We ran DFT-PBEsol on Al₅Co₂Pt₃ in Cmmm and found that its formation energy per atom is -0.8 eV atom⁻¹.
When chromium diantimonide in Pnnm is calculated with TPSS (remark: not the ground state), the net magnetic moment μ is 0.7 μB per atom. Experimentally, CrSb2 (I4/mcm) has a saturation moment per atom of 0.4 μB (saturation moment).
When zinc blende hafnium monocarbide (uniaxial strain ε = +3% along [001]) is calculated with HSE06@PBE, the calculated band gap is 0.9 eV.
When NaO₆ScTi₂ in I4̄2m is calculated with SevenNet-l3i5 (machine-learned potential), the atomic volume is 11 Å³ per atom.
When CrPtTi₂ in Fm3̄m (keeping the Ti₂MoPt lattice) is calculated with PET-OMat-S (machine-learned potential), the G_VRH is 64.11 GPa, the Young's modulus (Voigt–Reuss–Hill average) is 167.2 GPa, the elastic stiffness coefficient c11 is 237.5 GPa, the elastic stiffness coefficient c12 is 94.05 GPa, the elastic stiffness coefficient c44 is 59.49 GPa and the Poisson's ratio (Voigt–Reuss–Hill average) is 0.304.
We ran DFT-PBEsol on C₂Rh₆ScSe₂ in Pm and found that its shortest bond length from Sc to its first coordination sphere is 2.448 Å and its maximum distance from Sc to its first-shell neighbors is 2.535 Å.
We ran DFT-r2SCAN on GaAlN2 in C2/m (on the lattice of ScAlN2) and found that its calculated smallest valence-to-conduction band gap at the same k-point is 1.956 eV.
When tetragonal perovskite BTO (uniaxial strain ε = -0.8% along [001]) is calculated with DFT-PBE, the atomic volume is 13 Å³ per atom. In the lab, unstrained BaTiO3 (P4mm) shows a volume of 12.86 Å³/atom (diffraction).
We ran PBE+U on FeO₇SbY₂ in Imma and found that its largest atomic spin magnetic moment is 4.300 μB.
When BaSr2Ti3O9 in P-3m1 (+1.5% biaxial strain in the (0001) plane) is calculated with DFT-PBEsol (remark: without LO-TO splitting), the highest phonon wavenumber at q = 0 (without LO–TO splitting) is 767 cm^-1.
When Mo₂Se₃Te in P3m1 is calculated with PBE+D3(BJ), the atomic volume is 21 Å³ per atom.
When Cd₂MgO₅Zn₂ in C2/m (uniaxial strain ε = -0.75% along [100]) is calculated with DFT-PBE, the maximum distance from Zn to its first-shell neighbors is 2.303 Å and the average Poisson strain is 0.266 %.
When cubic CsCdCl3 in Pm-3m is calculated with r2SCAN+rVV10, the atomic volume is 29 Å³ per atom. Experimentally, it has a volume of 28.12 Å³/atom (diffraction).
When Co2Ni2GeSi3 in Pm (-1% uniaxial strain along [001]) is calculated with GFN1-xTB (tight binding), the strain energy is 0.471 meV per atom and the σ (uniaxial, tension positive) is -1.027 GPa.
When C40 tantalum disilicide is calculated with DFT-PBEsol, the unit-cell parameter a is 4.761 Å, the unit cell dimension c is 6.550 Å, the calculated density is 9.186 g/cc, the mean nearest-neighbour distance is 2.564 Å and the minimum nearest-neighbour distance for Ta is 2.597 Å. Measurements on it find a = 4.783 Å (CrSi2 type) and a density of 9.1 g/cm³ (ceramic, 298 K).
When CSn₂Te₆ in C222 is calculated with PBEsol+D3(BJ), the atomic volume is 40 Å³ per atom.
When cubic LaAlO3 in Pm-3m is calculated with HSEsol, the calculated band gap is 4.7 eV. Measurements on LaAlO3 (perovskite) find a band gap of 5.6 eV (d-state bandgap).
When GeSiC2 in P3m1 (+3.6% biaxial strain in the (11-20) plane) is calculated with GW (G₀W₀@PBE), the calculated smallest valence-to-conduction band gap at the same k-point is 4.093 eV.
When TiSi in Cmmm (-4.5% biaxial strain in the (001) plane, other dimensions held) is calculated with SCAN, the DOS near EF (about ±0.2 eV) is 0.451 states/eV per atom.
When chromium monosilicide in P6₃/mmc (NSP calculation) is calculated with DFT-PBE, the unit-cell parameter a is 4.051 Å, the unit cell dimension c is 4.590 Å, the calculated density is 4.077 g/cc and the mean nearest-neighbour distance is 2.295 Å. Experiment gives CrSi (B20, P213) a density of 5.38 g/cm³.
When pyrite-type titania in Pa3̄ is calculated with GW (G₀W₀@PBE), the calculated band gap is 2.5 eV. Experiment gives TiO2 (TiO2(B)) a band gap of 3.0 eV (n-type).
When BrMgPV in P4/mmm is calculated with DFT-r2SCAN (remark: doubtful), the DOS near EF (about ±0.4 eV) is 0.382 states/eV per atom.
We ran DFT (LDA) on 4H-zinc sulphide in P6₃mc (biaxially strained by +1.5% in the (0001) plane) (remark: doubtful) and found that its strain energy is 4.069 meV per atom.
When Pb₄S₃Se in C2/m is calculated with SevenNet-l3i5 (machine-learned potential), the G_VRH is 23.79 GPa, the Young's modulus (Voigt–Reuss–Hill average) is 61.69 GPa, the Poisson's ratio (Voigt–Reuss–Hill average) is 0.296, the longitudinal sound velocity vl (polycrystalline) is 3.314 km s⁻¹, the shear sound speed (polycrystalline) is 1.783 km s⁻¹ and the Debye temperature derived from elastic moduli is 195.5 K.